{"compound": "UB4 (uranium boride)", "space_group": "P4/mbm", "measured": "band gap = 0 eV (a metal, no gap)", "method": "r²SCAN+rVV10", "theoretical band gap [eV]": 0.00}
{"compound": "HfTl2SeS2", "space_group": "P2_1/m", "method": "G0W0 with spin-orbit coupling", "theoretical band gap [eV]": 1.32}
{"compound": "Bi8Te3 (bismuth telluride)", "space_group": "R-3m", "method": "r²SCAN+D4", "theoretical band gap [eV]": 0.00}
{"compound": "PbZnF6 (lead zinc fluoride)", "space_group": "R-3", "method": "HSE06 hybrid DFT", "theoretical band gap [eV]": 4.13}
{"compound": "SbAsTeSe2", "space_group": "R3m", "method": "rev-vdW-DF2", "theoretical band gap [eV]": 0.00}
{"compound": "KTb2CuS4 (potassium terbium copper sulfide)", "space_group": "Cmcm", "method": "HSE06 hybrid DFT", "remark": "4f levels left out", "theoretical band gap [eV]": 1.85}
{"compound": "Cd3Te2S", "space_group": "Imm2", "method": "HSE06 hybrid DFT", "theoretical band gap [eV]": 1.42}
{"compound": "CoAl3O6 (cobalt aluminum oxide)", "space_group": "R3", "method": "r²SCAN+U", "theoretical band gap [eV]": 3.35}
{"compound": "Ta3O6N", "space_group": "Cm", "method": "HSE06 hybrid DFT", "theoretical band gap [eV]": 3.36}
{"compound": "KAlO2 (potassium aluminum oxide)", "space_group": "Fd-3m", "method": "r²SCAN+rVV10", "theoretical band gap [eV]": 3.67}
{"compound": "Li4OCl2", "space_group": "I4/mmm", "method": "HSE06 hybrid DFT", "theoretical band gap [eV]": 6.67}
{"compound": "GaCd2AgSe2S2", "space_group": "Cm", "system": "start: HSE06", "method": "GW (G₀W₀@HSE06)", "theoretical band gap [eV]": 1.45}
{"compound": "Ca24AuHf3O32 (calcium gold hafnium oxide)", "space_group": "P4/mmm", "method": "HSE06 hybrid DFT", "theoretical band gap [eV]": 2.18}
{"compound": "ordered Ba0.5Sr0.5Hf0.5Zr0.5O3", "space_group": "F-43m", "method": "HSE06 hybrid DFT", "theoretical band gap [eV]": 5.00}
{"compound": "CdCu2GeTe2Se2", "space_group": "C2", "method": "HSE06 hybrid DFT", "theoretical band gap [eV]": 0.77}
{"compound": "monticellite (MgCaSiO4)", "method": "an optimally tuned hybrid", "theoretical band gap [eV]": 8.35}
{"compound": "HgIn2Se4", "space_group": "I-4", "measured": "band gap = 1.45 eV", "method": "HSE06 hybrid DFT", "theoretical band gap [eV]": 1.44}
{"compound": "TlSbP2Se6", "space_group": "P2_1", "measured": "band gap = 1.68 eV (powder, diffuse reflectance)", "method": "r²SCAN+rVV10", "theoretical band gap [eV]": 1.68}
{"compound": "Cs2TeO4", "space_group": "Pnma", "method": "HSE06 hybrid DFT", "theoretical band gap [eV]": 4.98}
{"compound": "Ba2BiInS5 (barium bismuth indium sulfide)", "space_group": "Cmc2_1", "measured": "band gap = 1.55 eV (UV-vis-NIR optical absorption)", "method": "HSE06 hybrid DFT", "theoretical band gap [eV]": 2.33}
{"compound": "ordered RbMg0.5Zn0.5F3", "space_group": "Fm-3m", "method": "HSE06 hybrid DFT", "theoretical band gap [eV]": 8.25}
{"compound": "AgHgBr3", "space_group": "C2/m", "method": "HSE06 hybrid DFT", "theoretical band gap [eV]": 2.68}
{"compound": "Sr3Ir2O7", "space_group": "P2/c", "measured": "Sr3Ir2O7 (phase not stated): band gap = 0.18 eV (charge gap, approximate)", "method": "HSE06 hybrid DFT", "theoretical band gap [eV]": 1.31}
{"compound": "AsTe", "space_group": "Fm-3m", "method": "r²SCANh", "theoretical band gap [eV]": 0.00}